Simulation summary

When N_O (6-fold site) in Na3BiO4 [Cmmm] (under -0.8% of biaxial strain in the (001) plane (on the ordered crystal's own axes), 12.5% N) is calculated with PBE, the computed widest gap near the Fermi level is 1.452 eV and the computed gap between filled and empty levels is 0.458 eV. In experiments on undoped Na3BiO4 (monoclinic, P2/c), the band gap is 2.61 eV (powder).

When tin nitride [P31c] is calculated with PBE, the computed widest gap near the Fermi level is 0.370 eV and the computed gap between filled and empty levels is 0.370 eV. Experiment gives Sn3N4 (γ, spinel, Fd-3m) a band gap of 1.55 eV.

We ran HSE06+D3(BJ) on SnGe2SiO8 [Cmm2] and found that its computed widest gap near the Fermi level is 3.283 eV and its computed gap between filled and empty levels is 3.283 eV.

When a neutral Cl vacancy in Li2ClBr [P3m1] (36-atom cell) is calculated with r²SCAN0, the computed widest gap near the Fermi level is 3.999 eV, the computed gap between filled and empty levels is 2.176 eV, the net spin moment of the cell is 1 μB and the largest spin moment on one atom is 0.013 μB.

We ran WC on Mg7ZnO8 [P2/m] and found that its computed widest gap near the Fermi level is 3.613 eV and its computed gap between filled and empty levels is 3.613 eV.

We ran SCAN on BaSrZrGeO6 [F-43m] and found that its computed widest gap near the Fermi level is 4.684 eV and its computed gap between filled and empty levels is 4.684 eV.

When Mg_Zn (site 1 of 3) in Cd2Zn3O5 [R3m] (1 in 9) is calculated with PBE0, the computed widest gap near the Fermi level is 1.935 eV and the computed gap between filled and empty levels is 1.935 eV. Measurements on Cd0.4Zn0.6O (alloy, wurtzite, P63mc) find an optical gap of 2.95 eV (direct, electrodeposited polycrystalline film, optical transmission).

When As_S (site 2 of 3) in Hf4S7Se [P3m1] (1 in 21) is calculated with LDA, the computed widest gap near the Fermi level is 0.356 eV and the computed gap between filled and empty levels is 0.000 eV.

When As substituting for Te (site 1 of 2) in Cd3SeTe2 [P31m] (8.33% As) is calculated with PBE, the computed widest gap near the Fermi level is 0.276 eV and the computed gap between filled and empty levels is 0.000 eV.

When wurtzite silicon carbide (under -0.75% of biaxial strain in the (0001) plane) is calculated with LDA, the computed widest gap near the Fermi level is 2.067 eV and the computed gap between filled and empty levels is 2.067 eV. In experiments on unstrained SiC (2H, P63mc), the band gap is 3.3 eV.

We ran HSE06 on hafnium titanate [P21212] and found that its computed widest gap near the Fermi level is 4.320 eV and its computed gap between filled and empty levels is 4.320 eV. In experiments on HfTiO4 (orthorhombic, Pbcn), the optical gap is 3.42 eV (nanostructure, nanocrystalline sputtered film, allowed indirect transition, optical transmission).

We ran HSE06 on CsGaS2-mC16 and found that its computed widest gap near the Fermi level is 4.368 eV and its computed gap between filled and empty levels is 4.368 eV.

When Cl substituting for O (next to 2 Si) in TiGeSi2N4O2 [P1] (25% Cl) is calculated with rSCAN, the computed widest gap near the Fermi level is 3.394 eV and the computed gap between filled and empty levels is 0.000 eV.

We ran r2SCAN on V_Sb^× in B2AsSb [R3m] (28-atom cell) and found that its computed widest gap near the Fermi level is 0.604 eV and its computed gap between filled and empty levels is 0.143 eV.

We ran PBEsol on Hf_i^× in HZO [P-4m2] (24-atom cell) and found that its computed widest gap near the Fermi level is 1.984 eV and its computed gap between filled and empty levels is 1.032 eV.

We ran r2SCAN on Li4NI [R-3m] and found that its computed widest gap near the Fermi level is 2.147 eV and its computed gap between filled and empty levels is 2.147 eV.

When V_As^× in Be2SiGeAs4 [I-4] (32-atom cell) is calculated with HSE06, the computed widest gap near the Fermi level is 0.390 eV, the computed gap between filled and empty levels is 0.235 eV and the largest spin moment on one atom is 0.154 μB.

We ran HSE06 on Cl_N in Al6C3N2 [R-3m] (1 in 6) (remark: doubtful) and found that its computed widest gap near the Fermi level is 1.304 eV, its net spin moment of the cell is 0.444 μB and its largest spin moment on one atom is 0.008 μB.

When a neutral Si vacancy in HfZrSi2O8 [C2/m] (36-atom cell) is calculated with r2SCAN, the computed widest gap near the Fermi level is 2.211 eV and the computed gap between filled and empty levels is 1.484 eV.

When a sheet of Al2InGaSe4 is calculated with HSE06@PBE, the computed widest gap near the Fermi level is 2.793 eV and the computed gap between filled and empty levels is 2.793 eV.

When Ta_Hf (site 2 of 2) in Hf2GeSiO8 [C2] (1 in 4) is calculated with HSE06@PBE, the computed widest gap near the Fermi level is 4.051 eV, the computed gap between filled and empty levels is 1.850 eV, the net spin moment of the cell is 1 μB and the largest spin moment on one atom is 0.706 μB.

When S_Ge (site 1 of 5) in SiGe [Imm2] (10% S) is calculated with GFN1-xTB (tight binding), the computed widest gap near the Fermi level is 0.635 eV and the computed gap between filled and empty levels is 0.635 eV. Experimentally, Si0.5Ge0.5 (alloy, amorphous) has an optical gap of 1.45 eV (film, hydrogenated a-Si,Ge:H, about 50 at.% Ge, glow discharge, Tauc plot).

We ran mBJ on F_i^× in 2H-tungsten diselenide (24-atom cell) and found that its computed widest gap near the Fermi level is 1.038 eV and its computed gap between filled and empty levels is 0.000 eV. Measurements on undoped WSe2 (2H, P63/mmc) find a band gap of 1.3 eV (time-resolved ARPES).

We ran optB86b-vdW on Ca substituting for La (next to 7 Br and 2 Cl) in LaBr2Cl [Pm] (25% Ca) and found that its computed widest gap near the Fermi level is 3.020 eV and its computed gap between filled and empty levels is 0.035 eV.

When CdZnS2 [P3m1] is calculated with HSEsol, the computed widest gap near the Fermi level is 2.366 eV and the computed gap between filled and empty levels is 2.366 eV.

We ran optB88-vdW on Sr_Sc in half-Heusler ScPdSb (1 in 8) and found that its computed widest gap near the Fermi level is 0.367 eV and its computed gap between filled and empty levels is 0.000 eV. When undoped ScPdSb (F-43m) is measured, the band gap is 0.23 eV.

We ran r2SCAN on O_i^× in layered lithium niobite (32-atom cell) and found that its computed widest gap near the Fermi level is 1.428 eV and its computed gap between filled and empty levels is 1.428 eV.

When V_S^× (next to 2 Nb and 1 W) in a sheet of NbWReS6 (27-atom cell) is calculated with HSE06@PBE, the computed widest gap near the Fermi level is 1.570 eV and the computed gap between filled and empty levels is 1.570 eV.

We ran PBE0@PBE on V_Ga^× (site 2 of 2) in defect chalcopyrite zinc gallium telluride (35-atom cell) and found that its computed widest gap near the Fermi level is 1.417 eV, its computed gap between filled and empty levels is 1.417 eV, its net spin moment of the cell is 1 μB and its largest spin moment on one atom is 0.193 μB. Experiment gives undoped ZnGa2Te4 (defect chalcopyrite, I-4) a band gap of 1.35 eV (298 K).

We ran MS2 on a neutral Hf vacancy (site 2 of 2) in Hf3ZrO8 [P-42m] (24-atom cell) and found that its computed widest gap near the Fermi level is 2.718 eV and its computed gap between filled and empty levels is 0.891 eV.

When Nb substituting for Ge in GeSi3O8 [Cmmm] (1 in 4) is calculated with PBE0+D3(BJ)-ATM (remark: doubtful), the computed widest gap near the Fermi level is 3.449 eV.

When Si_Mg^× (site 2 of 2) in Mg4GeSiO8 [P3m1] (28-atom cell) is calculated with PBEsol, the computed widest gap near the Fermi level is 1.837 eV and the computed gap between filled and empty levels is 0.820 eV.